Simulation summary

Calculations on C₁₃H₁₁Br₂N₂Sb (#8) with hybrid DFT (HSE06) yield a theoretical band-gap energy of 2.99 eV.

Calculations on AsIn₃Te₄Zn (#1) with DFT-PBEsol yield a theoretical band-gap energy of 0.53 eV.

Calculations on Nb₂S₂Se₄W (#156) with HSE06+D3(BJ) yield a theoretical band-gap energy of 0.00 eV.

Calculations on Mo₃SSe₅ (#8) (ε_biax = +0.75% in the (001) plane) with HSE06+D3(BJ) yield a theoretical band-gap energy of 1.43 eV.

Calculations on ordered Hg₀.₇₅Zn₀.₂₅S (#38) (at the lattice parameters of Hg₃ZnSe₄) with PBEsol+D3(BJ) yield a theoretical band-gap energy of 0.00 eV.

With DFT (LDA), we obtain for AsSbSeTe₂ (#5) (at a pressure of 2 GPa) a theoretical band-gap energy of 0.00 eV.

With GW (G0W0@r²SCAN), we obtain for C₈H₇NO₂ (#4) (at a pressure of 1 GPa) a theoretical band-gap energy of 4.55 eV.

Calculations on C₄Cr₅Nb₃ (#99) (FM state) with optPBE-vdW yield a theoretical band-gap energy of 0.00 eV.

Calculations on PtS₆TiZr (#156) with r²SCAN+rVV10 yield a theoretical band-gap energy of 0.39 eV.

With DFT (r2SCAN), we obtain for Ag₂SSe₃SiZn (#8) (ε_biax = +1.2% in the (001) plane) a theoretical band-gap energy of 1.24 eV.

With DFT-PBEsol, we obtain for cadmium germanium phosphide (#8) a theoretical band-gap energy of 0.00 eV. Experiment gives CdGeP2 (I-42d) a band gap of 1.8 eV.

With r²SCAN+rVV10, we obtain for MgPd4Zn3 (P4/mmm) a theoretical band-gap energy of 0.00 eV.

With hybrid DFT (HSE06), we obtain for O₆SrW₂ (#12) a theoretical band-gap energy of 2.52 eV.

Calculations on Y2WMoGe2C (Cm) (+3% uniaxial strain along [001]) with DFT-PBEsol yield a theoretical band-gap energy of 0.00 eV.

With hybrid DFT (HSE06), we obtain for NpS (Fm-3m) (+2.4% biaxial strain in the (001) plane, other dimensions held) a theoretical band-gap energy of 0.00 eV.

With hybrid DFT (HSE06), we obtain for AuNiZn₁₀ (#44) a theoretical band-gap energy of 0.00 eV.

With DFT (r2SCAN), we obtain for zinc germanium arsenide (#40) a theoretical band-gap energy of 0.00 eV. In experiments on ZnGeAs2 (chalcopyrite, I-42d), the band gap is 1.16 eV.

Calculations on CuSn₂ (#225) (at the lattice parameters of IrSn₂) with HSE12s yield a theoretical band-gap energy of 0.00 eV.

With LDA+U, we obtain for uranium nitride chloride (#129) (uniaxial strain ∥ [001]: +1%) a theoretical band-gap energy of 0.62 eV.

With hybrid DFT (HSE06), we obtain for BiPd₂Te (#187) a theoretical band-gap energy of 0.00 eV.

With HISS, we obtain for thiourea (CH₄N₂S) phase VI a theoretical band-gap energy of 5.00 eV.

Calculations on AuBGeS₄ (#82) (at the lattice parameters of AgBGeS₄) with WC yield a theoretical band-gap energy of 1.00 eV.

With hybrid DFT (HSE06), we obtain for Sr2ZrPbO6 (R3) a theoretical band-gap energy of 3.89 eV.

With DFT-PBEsol, we obtain for Co₂Mg₂Si (#127) (at the lattice parameters of Mg₂Co₂Ge) a theoretical band-gap energy of 0.00 eV.

Calculations on Au₄CdHf (#12) with hybrid DFT (HSE06) yield a theoretical band-gap energy of 0.00 eV.

Calculations on Al₅As₃Se₃ (#25) with mBJ yield a theoretical band-gap energy of 1.96 eV.

Calculations on 36H-SiC (P3m1) (+1.5% uniaxial strain along [0001]) with DFT (r2SCAN) yield a theoretical band-gap energy of 2.15 eV. When unstrained SiC (phase not stated) is measured, the band gap is 3.0 eV (indirect).

With rVV10, we obtain for C₁₂H₈AuN₅O₃ (#5) (+1.5% equibiaxial strain in (001), other strain components zero) a theoretical band-gap energy of 1.20 eV.

Calculations on FeHfPd₆ (#123) (ε_biax = -2.4% in the (001) plane) with hybrid DFT (HSE06) yield a theoretical band-gap energy of 0.00 eV.

With AK13, we obtain for BeHg₃S₄ (#215) a theoretical band-gap energy of 1.47 eV.

With HSEsol, we obtain for 2H delafossite cuprous aluminate a theoretical band-gap energy of 3.46 eV.

Calculations on CoMo₄NiRu₆ (#8) (uniaxial strain ∥ [001]: -0.75%) with r²SCAN+rVV10 yield a theoretical band-gap energy of 0.00 eV.